formula & symmetry & method & volume [Å³/atom] & measured \\
\hline
CoLa$_{2}$BaO$_{5}$ & P4/mbm, no. 127 & DFT (r2SCAN) & 15.4 & - \\
ZnMgSi$_{2}$P$_{4}$ & I-4, no. 82 & r2SCAN+rVV10 & 19.7 & - \\
half-Heusler SnInLi & - & DFT (r2SCAN) & 25.2 & volume = 24.80 Å³/atom (diffraction) \\
YBO$_{2}$Se & Cmc2$_{1}$, no. 36 & hybrid DFT (HSE06) & 19.5 & - \\
Cd$_{2}$TeS & P-4m2, no. 115 & r2SCAN+rVV10 & 29.5 & - \\
AlI$_{3}$Cl$_{6}$ & P-1, no. 2 & DFT (r2SCAN) & 41.0 & AlI3Cl6 (C2/c): volume = 32.59 Å³/atom (diffraction) \\
Cd$_{4}$SiSe$_{6}$ & Cc, no. 9 & hybrid DFT (HSE06) & 27.0 & volume = 25.83 Å³/atom (diffraction) \\
TaBSe & Cmcm & r2SCAN+rVV10 & 14.8 & - \\
Zn$_{16}$Ba$_{2}$Li & R3m, no. 160 & r2SCAN+rVV10 & 17.3 & - \\
GaAu$_{7}$Ba$_{4}$F$_{32}$ & P1, no. 1 & DFT (r2SCAN) & 16.1 & - \\
CaGa$_{2}$S$_{4}$ (calcium thiogallate) & Cccm, no. 66 & DFT (r2SCAN) & 22.2 & CaGa2S4 (P21/c): volume = 22.55 Å³/atom (270 K, diffraction) \\
BeCu$_{2}$GeSe$_{4}$ & I-42m, no. 121 & DFT (r2SCAN) & 20.3 & - \\